DFT results

We ran PBEsol on the (11-20) facet of ordered AlP0.5As0.5 [R3m, #160] (5.9-Å-thick slab) and found that its theoretical smallest direct gap is 0.256 eV.

We ran HSEsol on the (0001) facet of hexagonal Na3Bi [P6_3/mmc, #194] (14.4-Å-thick slab) and found that its theoretical smallest direct gap is 0.453 eV. When Na3Bi (bilayer (two triple layers), (001) oriented, P63/mmc) is measured, the band gap is 0.41 eV (few layers, film, 2 layers, 5 K, scanning tunnelling spectroscopy).

We ran r2SCAN+rVV10 on a free-standing 2D crystal of ordered SnS0.5Se1.5 [Pm, #6] (thickness of 2 layers) and found that its theoretical smallest direct gap is 1.109 eV.

When the (0001) surface of akimotoite (MgSiO3) [R-3] (13.7 Å film) is calculated with PBEsol, the theoretical smallest direct gap is 4.321 eV. In the lab, bulk MgSiO3 (enstatite, Pbca) shows a band gap of 8.8 eV (300 K, normal-incidence specular reflectance).

When a free-standing 2D crystal of SnSSe [P3m1, #156] (thickness of 2 layers) is calculated with PBE0@PBE, the theoretical smallest direct gap is 2.609 eV.

When rutile TiO2 [P4_2/mnm, #136] is calculated with PBE, the theoretical smallest direct gap is 1.903 eV. When it is measured, the smallest direct gap is 3.2 eV (rutile).

We ran PBEsol on the (100) surface of YNbO4 [P21] (5.1 Å film) and found that its theoretical smallest direct gap is 2.912 eV. When bulk YNbO4 (C2/c) is measured, the optical gap is 4.4 eV (luminescence excitation spectrum).

When the (010) facet of AlGa5P6 [Cm, #8] (17.5-Å-thick slab) is calculated with HSE06@PBE, the theoretical smallest direct gap is 2.213 eV.

When the (110) facet of LiAgF2 [I-42d, #122] (9.2-Å-thick slab) is calculated with PBE, the theoretical smallest direct gap is 1.891 eV.

We ran HSE06@PBE on the (11-20) facet of Ga3P2As [P3m1, #156] (7.8-Å-thick slab) and found that its theoretical smallest direct gap is 2.234 eV.

We ran PBE on GaAlAs2 [P3m1] and found that its theoretical smallest direct gap is 0.756 eV.

We ran HSE06@PBE on the (010) facet of Ta2O5 [Cmmm, #65] (13.1-Å-thick slab) and found that its theoretical smallest direct gap is 3.882 eV. Experimentally, bulk Ta2O5 (Amm2) has a band gap of 4.0 eV (powder, diffuse reflectance).

We ran PBE0@PBE on the (010) facet of ordered NaBiS1.5Te0.5 [Cm, #8] (4.2-Å-thick slab) and found that its theoretical smallest direct gap is 3.517 eV.

We ran HSE06@PBE on the (001) facet of Al4GeO8 [C2/m, #12] (7.6-Å-thick slab) and found that its theoretical smallest direct gap is 3.406 eV.

When a sheet of r-BN [R3m] (4 layers) is calculated with HSE06, the theoretical smallest direct gap is 5.645 eV. In experiments on BN (hexagonal (layered), P63/mmc), the smallest direct gap is 6.42 eV (film, 300 K, photocurrent excitation spectroscopy).

When a free-standing 2D crystal of Pb3SnO4 [Pm, #6] (thickness of 2 layers) is calculated with HSE06@PBE, the theoretical smallest direct gap is 2.583 eV.